* beta-K3AlF6 (I4/m): AM05 lattice constant a 13.450 Å, lattice constant c 8.651 Å
* beta-AgI (P63mc, hexagonal): OFR2 elastic constant C33 48.3 GPa, elastic constant C44 4.1 GPa, elastic constant C66 4.5 GPa [lab value: C33 35.4 GPa (wurtzite, 298 K), C44 3.7 GPa (wurtzite, 298 K), C66 3.99 GPa (wurtzite, 298 K)]
* rock salt LaS (Fm-3m, cubic): r2SCAN+D4 (remark: without LO-TO splitting) highest zone-center phonon frequency 262 cm⁻¹
* Al2Yb (Fd-3m, cubic): AM05 formation energy -0.43 eV per atom
* LaPt (Cmcm): B3LYP volume 26.7 Å³ per atom
* Nb2CAs MAX phase: optB88-vdW longitudinal speed of sound 6.85 km/s, transverse speed of sound 3.93 km/s, Debye temperature 530 K [lab value: Debye temperature 520 K (211 MAX phase, calorimetric)]
* Ni12LaB6 (Cmc21, orthorhombic): PBE+D3 longitudinal speed of sound 6.58 km/s, transverse speed of sound 3.59 km/s, Debye temperature 550 K
* CuY2BaO5 (Pnma, orthorhombic): RPBE static dielectric constant 25.5 [lab value: static permittivity 9.4 (ceramic, at 12 GHz)]
* MoPt (Pmma): DFT (r2SCAN) formation energy -0.35 eV per atom
* CuBiOSe (P4/nmm, tetragonal): DFT (r2SCAN) formation energy -0.72 eV per atom
* Sn3HgCs2Se8 (P212121, orthorhombic): vdW-DF3-opt2 formation energy -0.58 eV per atom
* YAG (Al5Y3O12): rev-vdW-DF2 (remark: without LO-TO splitting) highest zone-center phonon frequency 845 cm⁻¹ [lab value: highest zone-centre phonon 857 cm⁻¹ (garnet, powder, 300 K, Raman spectroscopy)]
* tetragonal BiOCl (P4/nmm): r2SCAN+rVV10 (remark: without LO-TO splitting) highest zone-center phonon frequency 487 cm⁻¹
* K2CeP2O8 (I41/amd, tetragonal): rVV10 formation energy -2.67 eV per atom
* Fe4O5 (Cmcm, orthorhombic): r2SCAN+rVV10 (remark: in its own antiferromagnetic order) net magnetic moment 0.00 μB per atom
* α-PbAlO4B: SCAN isotropic shear modulus 58.0 GPa, isotropic Young's modulus 144 GPa, isotropic Poisson's ratio 0.239, elastic constant C11 102 GPa, elastic constant C12 33.1 GPa, elastic constant C13 89.5 GPa
* c-Zr3N4 (I-43d, cubic): DFT (r2SCAN) theoretical least direct gap 1.01 eV [lab value: band gap 1.6 eV (cubic Th3P4 type, direct; spectroscopy combined with theory, soft X-ray spectroscopy)]
* GaSm4SbS9 (Aea2, orthorhombic): hybrid DFT (HSE06) (remark: 4f levels left out) theoretical least direct gap 3.13 eV [lab value: band gap 2.23 eV (orthorhombic)]
* NaCl-type CsH: HSE06+D3 theoretical band gap 3.17 eV [lab value: band gap 4.4 eV (at zero pressure)]
* CuBaSF (P4/nmm, tetragonal): optB88-vdW lattice constant a 4.116 Å, lattice constant c 9.017 Å [lab value: a = 4.123, c = 9.033 Å]
* Cr2FeO4 (Fd-3m, cubic): r2SCAN0 lattice constant a 8.348 Å [lab value: a = 8.377 Å (spinel)]
* Mo3Zn2O8 (P63mc, hexagonal): HSE06+D3 formation energy -1.82 eV per atom
* CuV2S4 (Fd-3m): DFT (r2SCAN) net magnetic moment 0.43 μB per atom
* alpha-Co2SiO4: B3LYP lattice constant a 10.402 Å, lattice constant b 6.066 Å, lattice constant c 4.818 Å [lab value: a = 10.286, b = 5.987, c = 4.779 Å (2 K, diffraction, on the paper's own axes)]
* ThOTe (P4/nmm, tetragonal): r2SCANh (remark: it relaxed far from the starting structure) theoretical band gap 1.59 eV [lab value: optical gap 1.45 eV (at an unstated temperature, by optical absorption, on a single crystal)]
* brucite MgO2H2 (P-3m1, trigonal), geometry optimized at the r²SCAN-D4 level: DFT (r2SCAN) electronic permittivity 2.52 [lab value: electronic permittivity 2.5 (brucite, single crystal, along c, square of measured refractive index)]
* trirutile CoSb2O6: r2SCAN+U lattice constant a 4.671 Å, lattice constant c 9.327 Å [lab value: a = 4.649, c = 9.276 Å (powder, neutron diffraction)]
* CdCs2Ge3S8 (P212121, orthorhombic): revPBE+D3 formation energy -0.74 eV per atom
* CdSiP2 chalcopyrite: DFT (PBEsol) formation energy -0.21 eV per atom [lab value: formation enthalpy -108.8 kJ/mol]
* tetragonal CsAuBr3 perovskite (I4/mmm): DFT (r2SCAN) formation energy -1.04 eV per atom
* NaClO3 (P213): DFT (PBEsol) static dielectric constant 5.6 [lab value: static permittivity 5.28 (298 K, at 1 kHz)]
* perovskite CuKF3 (I4/mcm, tetragonal): RPBE (remark: the highest of several in any direction) LO phonon at Γ 490 cm⁻¹